PBE0@PBE predicts that sinoite (Si2N2O) (-1.2% equibiaxial strain in (010)) has a calculated smallest valence-to-conduction band gap at the same k-point of 7.474 eV. GW (G₀W₀@PBE) gives wurtzite GaP [P63mc] a calculated smallest valence-to-conduction band gap at the same k-point of 2.015 eV. As measured, GaP (wurtzite, P63mc) has a band gap of 2.13 eV (nanostructure, 4 K).